First-principles data

ordered Ge₀.₅Sn₀.₅S₀.₅Se₀.₅ [#123] | PET-MAD-S 1.6 (machine-learned potential) (remark: without LO-TO splitting) | highest zone-center phonon frequency 99 cm⁻¹
zinc-blende InAs [F-43m], -0.75% uniaxial strain along [111] | DFT-LDA (remark: without LO-TO splitting) | highest zone-center phonon frequency 217 cm⁻¹ [experiment: unstrained InAs (F-43m): highest zone-centre phonon = 217 cm⁻¹ (at room temperature, by Raman scattering)]
CdHg₂ [#139] | GGA-PBE (remark: without LO-TO splitting) | highest zone-center phonon frequency 67 cm⁻¹
CaB2SnO6 [R-3], at 6 GPa | GGA-PBEsol (remark: without LO-TO splitting) | highest zone-center phonon frequency 1252 cm⁻¹